According to HSE06+D3(BJ), beta-O (space group #166) (remark: doubtful: the cells may be in different spin or electronic states, so their differences needn't come from the stated change) has a computed band gap of 4.56 eV.
At the PBEsol+D3 level, rhombohedral LuSF (space group #166) (+2.25% shear strain between [0001] and [11-20]) shows a computed band gap of 2.18 eV.
According to GW (G0W0 from PBE), monoclinic Cd4GeSiO8 (space group #10) (+0.8% biaxial strain in the (010) plane) has a computed band gap of 1.68 eV.
According to HSE06, orthorhombic NiCoZr2 (space group #38) has a computed band gap of 0.00 eV.
At the HSE06 level, trigonal In2Au2Cu (space group #164) shows a computed band gap of 0.00 eV.
At the PBEsol level, tetragonal Al3AgNiCo (space group #139) (I4/mmm order with 100% unlike pairs) shows a computed band gap of 0.00 eV.
According to HSE06, triclinic InCuS2 (space group #1) has a computed band gap of 0.54 eV. In experiments on InCuS2 (chalcopyrite, I-42d), the band gap is 1.55 eV (single crystal, optical absorption).
According to GW (G0W0 from PBEsol), monoclinic C4HN5 (space group #14) (+1.5% uniaxial strain along [100]) has a computed band gap of 6.64 eV.